compound	symmetry	case	experimental value	method	remark	result
Hf2ZrVN4	P4mm	-	-	HSE06	not the ground state	magnetization M 0.30 μB/atom
W₂Ge₃	I4/mmm, No. 139	-	-	PET-OMat-S (machine-learned potential)	-	B_0 174 GPa
β-WP₂	-	+1% biaxial strain in the (001) plane	unstrained WP2 (Cmc21): volume = 14.64 Å³/atom (diffraction)	HSE06	-	atomic volume 14.7 Å^3/atom
MnS₂	R3̄m, No. 166	-	-	rVV10+SOC	-	magnetization M 0.98 μB/atom
BaCuAs	P-6m2	on the lattice of BaCuP	-	r2SCAN	-	average nearest-neighbor distance 2.719 Å; average As-site bond length (3 nearest neighbors) 2.411 Å
Rb₂NaNbO₄	I4̄2m, No. 121	-	-	sX-LDA	-	calculated energy gap 4.50 eV
Ca₂PdZn₃	R3̄m, No. 166	-	-	r2SCAN+SOC	-	atomic volume 19.1 Å^3/atom
CIN	R3m, No. 160	at 3 GPa	-	HSE06+D3	-	calculated smallest direct gap 5.496 eV
Sr₂Ni₂Si₅Ge	Amm2, No. 38	at 2 GPa	-	MACE-MPA-0 (machine-learned potential)	-	lowest optical phonon frequency at Γ (imaginary shown as negative) 103.5 1/cm
ZrW₂Mo₂C₅	P3m1, No. 156	-	-	SCAN	-	atomic volume 10.8 Å^3/atom
Ca₄AsP₁₁	P1, No. 1	-2% biaxial strain in the (100) plane	-	PBEsol	doubtful	static dielectric constant ε_0 21.0
In2Ga2Sb3As	P3m1	+3% biaxial strain in the (0001) plane, other dimensions held	-	PET-MAD-S 1.6 (machine-learned potential)	-	lowest optical phonon frequency at Γ (imaginary shown as negative) 33.06 1/cm
ZnCdGa4O8	C2/m	+1.2% shear strain between [001] and [010]	-	PBEsol	-	strain energy per atom 0.241 meV atom⁻¹; shear stress 0.594 GPa
AgAlSnS₄	I4̄, No. 82	-	-	LDA	-	atomic volume 22.3 Å^3/atom
TaGe	P2₁3, No. 198	-	-	r2SCAN-L	-	atomic volume 16.8 Å^3/atom
SnGe9	I-4m2	-	-	GFN1-xTB (tight binding)	-	D(E) averaged from about 0.2 eV below to about 0.2 eV above E_F 0.033 states/eV per atom
CaNi3In2	P6/mmm	-	-	PET-OMat-S (machine-learned potential)	-	atomic volume 18.0 Å^3/atom
Ga2TeS	P63mc	at 4 GPa	-	rVV10	-	atomic volume 24.5 Å^3/atom
ScIn2N3	P-3m1	-	-	HSE06	-	calculated energy gap 2.22 eV
CuPbAsO₄	P1̄, No. 2	-	-	PBEsol	-	atomic volume 15.1 Å^3/atom
Ru₂PtNi	Cmmm, No. 65	+2.4% biaxial strain in the (100) plane	-	LDA	-	D(E) averaged from about 0.2 eV below to about 0.2 eV above E_F 1.518 states/eV per atom; average v_F 3.445 10⁵ m/s; strain energy per atom 22.63 meV atom⁻¹; average in-plane stress (σ_xx + σ_yy)/2 (tensile > 0) 11.42 GPa
WPt₅	P6̄2m, No. 189	at 6 GPa	-	HSE06	-	calculated energy gap 0.00 eV
AgIn2PSe2	I-4m2	-1% biaxial strain in the (001) plane	-	HSE06	-	lowest optical phonon frequency at Γ (imaginary shown as negative) 34.93 1/cm
L11 PtPd	R3̄m, No. 166	-	-	PBEsol	without LO-TO splitting	top zone-centre optical mode 221 1/cm
NaIn3P2Te2	P-4m2	-	-	HSE06	-	cell parameter a 4.310 Å; c 13.50 Å; theoretical density 4.532 g/cm3; average nearest-neighbor distance 2.689 Å; min. Te–1NN distance 2.774 Å; largest Te–ligand distance in the first coordination shell 3.049 Å
Pt3RhCu2Al6	I4mm	+2% biaxial strain in the (001) plane	-	PET-OMat-S (machine-learned potential)	-	atomic volume 14.3 Å^3/atom
PtSBr₂	P2₁/m, No. 11	+2% biaxial strain in the (100) plane, other dimensions held	-	r2SCAN+rVV10	-	strain energy per atom 4.955 meV atom⁻¹; average in-plane stress (σ_xx + σ_yy)/2 (tensile > 0) 1.543 GPa
Bi₄Te₄SeS	P2/m, No. 10	-	-	r2SCAN+D4	-	atomic volume 32.7 Å^3/atom
Cu2TiP2	P-3m1	-	-	vdW-DF3-opt2	doubtful: it includes the strain energy of another functional's geometry	enthalpy of formation -0.53 eV per atom
LiCuGa₂Se₂S₂	C2, No. 5	-	-	HSE06	-	highest Gamma-point phonon wavenumber of the calculated cell 409.8 1/cm; mixing energy relative to LiCuGa₂Se₄ and LiCuGa₂S₄ in the I4̄2m structure 3.161 meV atom⁻¹
Tl₂HgSiSe₄	I4̄2m, No. 121	+3.6% shear strain between [110] and [001]	-	PBEsol	-	strain energy per atom 0.902 meV atom⁻¹; shear stress 0.312 GPa
Mg₂ZnCdSe₄	Cm, No. 8	+1% biaxial strain in the (010) plane	-	r2SCAN	-	calculated energy gap 2.06 eV